DFT results

At the PBEsol level, a trigonal Sn3C2Ge(11-20) slab (P3m1, no. 156) (7.5 Å slab) shows a specific surface energy of 0.88 J m⁻².
At the HSE06@PBE level, a sheet of delta-GaSe (P63mc) (2 layers) shows a calculated E_gap of 2.22 eV. When GaSe (P63mc) is measured, the band gap is 2.3 eV (film, 3 layers, 77 K, scanning tunnelling spectroscopy).
At the PBE0 level, In4Se3S (C2/m) shows a calculated max. energy gap near EF of 1.688 eV and a calculated occupied-unoccupied gap of 1.688 eV.
At the PET-OMat-S (machine-learned potential) level, a neutral vacant Ti site (next to 3 C) in trigonal Ti4In2CN (P-3m1, no. 164) (32-site supercell, all Δμ = 0 relative to the elemental phases) shows an E_form of 4.55 eV.
At the SevenNet-l3i5 (machine-learned potential) level, a hexagonal MnCo(11-20) slab (P-6m2, no. 187) (6.1 Å slab) shows a specific surface energy of 2.89 J m⁻².
At the PBEsol level, an orthorhombic platinum monosilicide(001) slab (Pnma, no. 62) (8.9 Å slab) shows an electronic DOS in a window of about ±0.2 eV centered on the Fermi energy of 0.382 states/eV per atom.
At the PBE level, neutral antisite C on the Si sublattice (site 5 of 7) in monoclinic SnSi7C8 (Pm, no. 6) (32-site supercell, all Δμ = 0 relative to the elemental phases) shows an E_form of 4.30 eV.
According to LDA, rhombohedral PbMgSeTe (R3m, no. 160) has a calculated direct band gap of 0.795 eV.
According to MACE-MPA-0 (machine-learned potential), orthorhombic Nb4SiGe2Sn3 (Imm2, no. 44) has an average volume per atom of 21.1 Å³ per atom.
According to PBEsol, a neutral vacant S site (site 2 of 3) in trigonal Zn4S3Se (P3m1, no. 156) (supercell size: 32 atoms) has an average outward displacement of the defect's nearest neighbors of -0.190 Å and a maximum change in position of a host atom of 0.654 Å.
At the PBEsol level, the (100) surface of D022-TiGa3 (I4/mmm) (3.7 Å film) shows a WF of 4.14 eV.
At the optB88-vdW level, a neutral Sn interstitial in rhombohedral Sn4As3 (R-3m, no. 166) (Sn-rich case, periodic cell with 28 atoms) (remark: doubtful: it includes the strain energy of another functional's geometry) shows an E_form of 2.17 eV.
According to rev-vdW-DF2, monoclinic BiSb3SeTe5 (Cm, no. 8) has a calculated occupied-unoccupied gap of 0.030 eV.
At the LDA level, a (100) film of NiSi (about 10 Å thick) shows a WF of 4.84 eV.
According to rev-vdW-DF2, a neutral Mo vacancy (site 2 of 2) in Mo2VReS8 (Pmm2) (24-atom cell, from the pure elements) has an E_form of 5.51 eV.
According to PBE+D3(BJ), a nanosheet of tellurantimony (antimony tritelluride) (1L) has an electron effective mass of 0.10 m₀.
At the LAK level, a neutral vacant Pt site (4-fold site) in orthorhombic ScTaPt2Ga2 (Pmc21, no. 26) (24-site supercell, all Δμ = 0 relative to the elemental phases) (remark: doubtful: it includes the strain energy of another functional's geometry) shows an E_form of 1.78 eV.
According to PBE, a monoclinic GaAl2As2P(010) slab (Cm, no. 8) (4.0 Å slab) has a calculated direct band gap of 2.017 eV.
According to PBEsol, C at the N position (site 1 of 4) in alpha-trisilicon tetranitride (P31c, no. 159) (1 out of 16) has a lattice parameter along the a axis of 7.790 Å, a cell parameter along the c axis of 5.672 Å, a doped-site bond distance d_avg, averaged over the 3 nearest neighbours of 1.820 Å and a per-atom volume change ΔV/V0 of 1.425 %.
According to AM05, the (100) surface of SrZnNF (P4/nmm) (5.5 Å film) has an ionization potential (IP) of 3.19 eV.
According to PET-OMat-S (machine-learned potential), a B20 cobalt monosilicide(001) slab (11.0 Å slab) has a specific surface energy of 1.88 J m⁻².
According to HSEsol, alpha-caesium tin bromide has a calculated E_gap of 1.03 eV.
At the PBEsol level, In at the Ge position in orthorhombic GeSiO4 (Cmmm, no. 65) (1 out of 4) shows a substitutional energy of 3.36 eV.
At the PET-OMat-S (machine-learned potential) level, the (100) surface of TiCuAl2 (Imm2) (6.8 Å film) shows a specific surface energy of 1.47 J m⁻².